Simulation summary

compound & space group & case & method & result & experiment \\
\hline
EuInAl3 & Imma & - & PBE+U & E_form -0.22 eV atom⁻¹ & - \\
PX-phase PbTiO3 & - & uniaxially strained by +2% along [110] & PBE & V/N 15.5 Å³/atom & unstrained PbTiO3 (I4/m): volume = 14.65 Å³/atom (293 K, diffraction) \\
In3AlSb4 & Cm & biaxially strained by +2% in the (010) plane & r²SCAN & elastic strain energy 7.679 meV atom⁻¹; avg. in-plane stress (+ = tension) 1.786 GPa & - \\
Cd7S3Se2Te2 & Imm2 & biaxially strained by +0.5% in the (010) plane & PBE & a-axis lattice constant 4.409 Å; length of lattice vector b 30.66 Å; unit-cell parameter c 6.204 Å; calculated density 5.132 g/cm³; mean nearest-neighbor separation 2.643 Å; minimum distance from S to its nearest neighbors 2.574 Å & - \\